Computed values

According to r2SCAN, γ-TeO₂ [P2₁2₁2₁] (+3% shear strain between [010] and [001]) (remark: without LO-TO splitting) has a highest optical phonon frequency at Γ of 813 cm^-1. As measured, unstrained TeO2 (alpha-TeO2 tetragonal, P41212) has a highest zone-centre phonon of 784 cm⁻¹ (single crystal, polarized Raman).
According to PET-OMat-S (machine-learned potential), AgCuIn2 [Amm2] (remark: without LO-TO splitting) has a highest optical phonon frequency at Γ of 165 cm^-1.
According to PET-OMat-S (machine-learned potential), AlInB₂Sb₄ [Pmm2] (remark: without LO-TO splitting) has a highest optical phonon frequency at Γ of 486 cm^-1.
At the HSE06 level, Cd₂SnO₄ (cadmium tin oxide) [Pbam] (+2.4% biaxial strain in the (100) plane, other dimensions held) (remark: without LO-TO splitting) shows a highest optical phonon frequency at Γ of 603 cm^-1.
According to PET-OMat-S (machine-learned potential), A15 V3Pb [Pm-3n] (remark: without LO-TO splitting) has a highest optical phonon frequency at Γ of 229 cm^-1.
At the PBEsol level, AlGa₂BAs₄ [P4̄2m] (remark: without LO-TO splitting) shows a highest optical phonon frequency at Γ of 529 cm^-1.
At the PBEsol level, LiInTe2 [P-3m1] (-0.75% uniaxial strain along [11-20]) (remark: without LO-TO splitting) shows a highest optical phonon frequency at Γ of 250 cm^-1.
At the PET-OMat-S (machine-learned potential) level, YNiGe₂ (yttrium nickel germanide) [Amm2] (remark: without LO-TO splitting) shows a highest optical phonon frequency at Γ of 337 cm^-1.
At the LDA level, Sc₃In₂N₅ (scandium indium nitride) [I4/mmm] (remark: without LO-TO splitting) shows a highest optical phonon frequency at Γ of 625 cm^-1.
At the PBEsol level, ZrAuAl₅ intermetallic [P4/mmm] (remark: without LO-TO splitting) shows a highest optical phonon frequency at Γ of 316 cm^-1.
According to r2SCAN, Sc5Ru [C2/m] (remark: without LO-TO splitting) has a highest optical phonon frequency at Γ of 269 cm^-1.
At the PET-OMat-S+D3(BJ) (machine-learned potential) level, Co2SbAsS2 [P21] (remark: without LO-TO splitting) shows a highest optical phonon frequency at Γ of 388 cm^-1.
According to PBEsol, Sn₂Si₃Ge₅ [R3m] (+2.25% shear strain between [0001] and [1-100]) (remark: without LO-TO splitting) has a highest optical phonon frequency at Γ of 380 cm^-1.
At the r2SCAN level, D022-GaMn₃ (remark: without LO-TO splitting) shows a highest optical phonon frequency at Γ of 257 cm^-1.
At the PET-OMAD-S (machine-learned potential) level, Y₂LaNC₂ [P3̄m1] (-2% biaxial strain in the (0001) plane) (remark: without LO-TO splitting) shows a highest optical phonon frequency at Γ of 466 cm^-1.
According to MACE-MPA-0 (machine-learned potential), quaternary Heusler SnNiCoMn (+0.5% biaxial strain in the (001) plane) (remark: without LO-TO splitting) has a highest optical phonon frequency at Γ of 203 cm^-1.
At the BEEF-vdW level, Mo₂C (molybdenum carbide) [P3̄m1] (remark: without LO-TO splitting) shows a highest optical phonon frequency at Γ of 589 cm^-1.
At the PBEsol level, In₃PSb₂ [Imm2] (remark: without LO-TO splitting) shows a highest optical phonon frequency at Γ of 301 cm^-1.
At the r2SCAN level, Z phase (CrTaN) (+1% biaxial strain in the (100) plane, other dimensions held) (remark: without LO-TO splitting) shows a highest optical phonon frequency at Γ of 570 cm^-1.
At the PET-OMat-S (machine-learned potential) level, Al₂In₂PSb₃ [R3m] (-2% biaxial strain in the (0001) plane) (remark: without LO-TO splitting) shows a highest optical phonon frequency at Γ of 404 cm^-1.
According to rVV10, SnZnS2 [P63mc] (remark: without LO-TO splitting) has a highest optical phonon frequency at Γ of 325 cm^-1.
According to PET-OMAD-S (machine-learned potential), GeSi₇ [Cm] (-0.8% biaxial strain in the (001) plane) (remark: without LO-TO splitting) has a highest optical phonon frequency at Γ of 504 cm^-1.
According to PBEsol, Hf2AlN [R-3m] (remark: without LO-TO splitting) has a highest optical phonon frequency at Γ of 549 cm^-1.
According to PBEsol, Ti4NiPd [Cmmm] (on the lattice of Ti4PdAu) (remark: without LO-TO splitting) has a highest optical phonon frequency at Γ of 283 cm^-1.
At the PBEsol level, Cu₂Zn₃O₅ (copper zinc oxide) [R3m] (on the lattice of Cd2Zn3O5) (remark: without LO-TO splitting) shows a highest optical phonon frequency at Γ of 391 cm^-1.
At the PBEsol level, MnPtNi₄ intermetallic [Cmmm] (+0.75% uniaxial strain along [100]) (remark: without LO-TO splitting) shows a highest optical phonon frequency at Γ of 268 cm^-1.
According to r2SCAN+D3(BJ), Mg₂SCl₂ [R3̄m] (remark: without LO-TO splitting) has a highest optical phonon frequency at Γ of 393 cm^-1.
According to r2SCAN+D3(BJ), Ga₆Se₅S [P3m1] (+1.6% uniaxial strain along [1-100]) (remark: without LO-TO splitting) has a highest optical phonon frequency at Γ of 327 cm^-1.
At the r2SCAN level, YSc2InN4 [P4/mmm] (-1% biaxial strain in the (001) plane) (remark: without LO-TO splitting) shows a highest optical phonon frequency at Γ of 553 cm^-1.
According to PBEsol, ZnGaAlSeTe3 [P1] (on the lattice of ZnInAlSeTe3) (remark: without LO-TO splitting) has a highest optical phonon frequency at Γ of 323 cm^-1.
According to r2SCAN+rVV10, MoV₂S₆ (molybdenum vanadium sulfide) [R3̄] (remark: without LO-TO splitting) has a highest optical phonon frequency at Γ of 446 cm^-1.
According to HSE06, CuPd2Sn [Fm-3m] (on the lattice of HfPd2Sn) (remark: without LO-TO splitting) has a highest optical phonon frequency at Γ of 121 cm^-1.